Calculated properties

Ti4P5 (I4/m, no. 87) | PET-OMAD-S (machine-learned potential) | V/N 15.7 Å³ per atom
C5FeO5 (C2/c, no. 15), +2.4% (100) biaxial strain | r²SCAN+rVV10 | V/N 15.3 Å³ per atom [expt.: unstrained C5FeO5 (C2/c): volume 16.01 Å³/atom (diffraction)]
Sr4Te3S (Pm-3m) | PET-OMat-S (machine-learned potential) | V/N 35.7 Å³ per atom
NbRu2Al6 (Fmmm) | PET-OMat-S (machine-learned potential) | V/N 15.0 Å³ per atom
Sn2SiSe3S (Cc) | MACE-MPA-0 (machine-learned potential) | V/N 30.2 Å³ per atom
Co3TiB2 (P6/mmm, no. 191) | PET-OMat-S (machine-learned potential) | V/N 9.8 Å³ per atom
GaNi2BiO6 (R3, no. 146) | DFT-r2SCAN | V/N 10.6 Å³ per atom
NbC (P-6m2) | BEEF-vdW | V/N 11.6 Å³ per atom [expt.: NbC (Fm-3m): volume 11.16 Å³/atom (diffraction)]
Ti6O (P-31m, no. 162), +2% strain applied along the [0001] axis | DFT-PBEsol | V/N 15.0 Å³ per atom [expt.: unstrained Ti6O (P-31m): volume 15.43 Å³/atom (diffraction)]
C2F6Hg2O6S2 (P-1, no. 2), under an applied pressure of 6 GPa | rVV10 (remark: doubtful: the cell isn't fully relaxed) | V/N 12.1 Å³ per atom [expt.: C2F6Hg2O6S2 (P-1) at ambient pressure: volume 15.53 Å³/atom (diffraction)]
GaInCu2S4 (I-42m, no. 121), under an applied pressure of 3 GPa | DFT-r2SCAN | V/N 19.2 Å³ per atom
NiPdMn (C2/m, no. 12), under an applied pressure of 2.5 GPa | DFT-PBEsol | V/N 12.6 Å³ per atom
V5Si (Cmmm, no. 65), -1% (001) biaxial strain | PET-MAD-S 1.6 (machine-learned potential) | V/N 13.0 Å³ per atom
V2SSe3 (Pmn21) | rev-vdW-DF2 | V/N 19.2 Å³ per atom
In2Ga6N (Fm-3m, no. 225) | PET-OMat-S (machine-learned potential) | V/N 19.9 Å³ per atom
Y2AsP (P4/mmm) | MS-B86bl | V/N 24.0 Å³ per atom
C10H12O8 (P-1), at 3 GPa | HSE06+D3(BJ) | V/N 8.3 Å³ per atom [expt.: C10H12O8 (P-1) at ambient pressure: volume 9.75 Å³/atom (110 K, diffraction)]
Al2In3P3As2 (R3m, no. 160) | GFN1-xTB (tight binding) | V/N 24.5 Å³ per atom
MgSrO4 (C2, no. 5) | MACE-MPA-0 (machine-learned potential) | V/N 12.7 Å³ per atom
K5HF4 (R-3m) | DFT-r2SCAN | V/N 19.3 Å³ per atom
HfN (P63/mmc, no. 194) | DFT-r2SCAN | V/N 11.5 Å³ per atom [expt.: HfN (Fm-3m): volume 11.53 Å³/atom (diffraction)]
SnIn4S4 (Pa-3, no. 205) | DFT-PBEsol | V/N 26.4 Å³ per atom
ZrPbO3 (P21/m, no. 11), +1.2% strain applied along the [010] axis | DFT-PBEsol | V/N 13.8 Å³ per atom [expt.: unstrained ZrPbO3 (Pbam): volume 14.25 Å³/atom (300 K, diffraction)]
CuK4Br5 (R3m, no. 160) | DFT-HSE06 | V/N 43.7 Å³ per atom